Calculated properties

As measured, PbSe (Fm-3m) has a zone-centre TO phonon of 44 cm⁻¹ (NaCl type, 77 K). When rock-salt lead(II) selenide is calculated with r2SCAN+rVV10 (remark: without LO-TO splitting), the highest-frequency Γ mode without LO–TO splitting is 44 cm-1.
We ran PBEsol on monoclinic Ag4PbSiS6 (space group Cm) and found that its E_f is -0.2 eV per atom.
When monoclinic NiPdZn10 (space group C2/m) is calculated with r2SCAN, the softest optical mode frequency at q = 0 (negative if unstable) is 89.68 cm-1.
We ran r2SCAN on tetragonal AlBP2 (space group P-4m2) (under biaxial strain of +0.5% in the (001) plane) and found that its mean atomic volume is 16 Å^3/atom.
When orthorhombic NiCuGe (space group Amm2) is calculated with r2SCAN, the DOS within ~0.2 eV of EF is 0.507 states/eV per atom.
When tetragonal CoGa2Se4 (space group I-42m) is calculated with r2SCAN, the calculated bandgap energy is 1.3 eV.
When trigonal SrMgAu2In2 (space group P-3m1) is calculated with HSE06 (remark: without LO-TO splitting), the highest-frequency Γ mode without LO–TO splitting is 189 cm-1.
When trigonal Hf2W3VC6 (space group P3m1) is calculated with PBEsol, the bulk modulus B0 is 327 GPa.
We ran rVV10 on trigonal Hf3S2Se2Te2 (space group P3m1) (under biaxial strain of -2.25% in the (0001) plane) and found that its DOS within ~0.2 eV of EF is 0.258 states/eV per atom, its E_strain is 9.290 meV atom⁻¹ and its average in-plane stress (tensile positive) is -2.480 GPa.
When rhombohedral SrThBr6 (space group R-3) (under biaxial strain of +1% in the (0001) plane) is calculated with r2SCAN, the mean atomic volume is 38 Å^3/atom.
When cubic K2NaAuF6 (space group Fm-3m) is calculated with r2SCAN (remark: doubtful: a missing or small moment may come from starting with too little spin, or none), the DOS within ~0.2 eV of EF is 0.912 states/eV per atom.
When NiAs-type scandium monotelluride (uniaxially strained by +1% along [1-100]) is calculated with PET-MAD-S 1.6 (machine-learned potential), the softest optical mode frequency at q = 0 (negative if unstable) is 118.3 cm-1.
We ran vdW-DF2 on tetragonal Zn4AuCu (space group P4/mmm) (lattice fixed to that of Pd4AuCu) and found that its DOS within ~0.2 eV of EF is 0.238 states/eV per atom.
When orthorhombic magnesium azide (space group Fddd) is calculated with PBEsol, the Debye temperature (elastic) is 244.4 K.
When MgZrGa6 (space group P4/mmm) is calculated with PBEsol, the DOS within ~0.2 eV of EF is 0.357 states/eV per atom, the VRH shear modulus G is 37.49 GPa, the E_VRH is 97.48 GPa, the single-crystal elastic constant C11 is 135.5 GPa, the single-crystal elastic constant C12 is 52.93 GPa and the single-crystal elastic constant C13 is 54.01 GPa.
When RbInF2Cl2 (space group P4/mmm) (on the lattice of CsInF2Cl2) is calculated with mBJ, the energy at which optical absorption first reaches 10 per micrometre is 7.070 eV, the spectral reflectance at 589 nm is 3.508 %, the 589 nm refractive index is 1.461, the k at 589 nm is 0.000, the 193 nm refractive index is 1.676 and the k at 193 nm is 0.074.
We ran PBEsol on tetragonal ordered Sr1.5Ca0.5Ga (space group P4/mmm) and found that its mean atomic volume is 34 Å^3/atom.
When tetragonal Zr5Co (space group P4/mmm) (shear strain of +3% between the [100] and [001] directions) is calculated with HSE06, the DOS within ~0.2 eV of EF is 0.786 states/eV per atom, the E_strain is 2.887 meV atom⁻¹ and the shear stress is 1.544 GPa.
When tetragonal LiKMoO4 (space group I-4) is calculated with r2SCAN, the softest optical mode frequency at q = 0 (negative if unstable) is 68.95 cm-1, the average high-frequency dielectric constant is 2.360, the isotropically averaged refractive index n(λ → ∞) is 1.536 and the extraordinary minus ordinary refractive index is 0.008.
When tetragonal Al6As5Sb (space group P-4m2) is calculated with LDA (remark: doubtful), the conduction-band effective mass is 0.28 mₑ.
We ran PBEsol on orthorhombic Ga4N2PAs (space group Pmm2) and found that its E_f is -0.2 eV per atom.
We ran LDA on cubic BaSrCaFeSe6 (space group F-43m) and found that its DOS within ~0.2 eV of EF is 0.867 states/eV per atom, its spin polarisation in the vicinity of the Fermi level is -42.15 % and its largest on-site spin moment is 1.932 Bohr magnetons.
When rhombohedral Sc2AsSe (space group R-3m) (lattice fixed to that of Sc2AsS) is calculated with r2SCAN, the DOS within ~0.2 eV of EF is 0.376 states/eV per atom, the average electron speed at the Fermi level is 6.239 10⁵ m/s, the ħω_p (directional average) is 5.010 eV, the ωp (basal plane) is 5.149 eV, the c-axis Drude plasma frequency is 4.720 eV and the ρ × λ (directional average) is 13.84 10⁻¹⁶ Ω m².
Experimentally, unstrained CuAlS2 (I-42d) has a volume of 18.57 Å³/atom (diffraction). When chalcopyrite copper aluminum sulfide (space group I-42d) (uniaxially strained by +2% along [001]) is calculated with PBEsol+D3(BJ)+U, the mean atomic volume is 18 Å^3/atom.
We ran HSE06 on orthorhombic Hf3Ti2In (space group Cmmm) and found that its mean atomic volume is 21 Å^3/atom.
We ran r2SCAN on tetragonal Nb8V (space group I4/mmm) and found that its mean atomic volume is 18 Å^3/atom.
When orthorhombic ordered Y2Se1.5S1.5 (space group Pmc2_1) is calculated with HSE06, the mean atomic volume is 23 Å^3/atom.
When RbNaMg2P2 (space group P4mm) is calculated with SG4, the conduction-band effective mass is 0.19 mₑ.
We ran r2SCAN+SOC on tetragonal TiAuSi2 (space group P4/mmm) and found that its DOS within ~0.2 eV of EF is 0.500 states/eV per atom and its average electron speed at the Fermi level is 4.323 10⁵ m/s.
We ran HSEsol on cubic FeGaSn (space group F-43m) (remark: not the ground state; doubtful) and found that its softest optical mode frequency at q = 0 (negative if unstable) is 159.7 cm-1.
When tetragonal BaInN (space group P4/nmm) is calculated with PBEsol, the mean atomic volume is 23 Å^3/atom.
We ran optB88-vdW on orthorhombic TaCo5 (space group Cmmm) and found that its magnetization M is 0.8 μ_B/atom.